We ran RPBE on GdNi (Cmcm, orthorhombic) and found that its formation energy is -0.40 eV per atom. Experiment gives it a formation enthalpy of -60 kJ/mol (by direct synthesis calorimetry).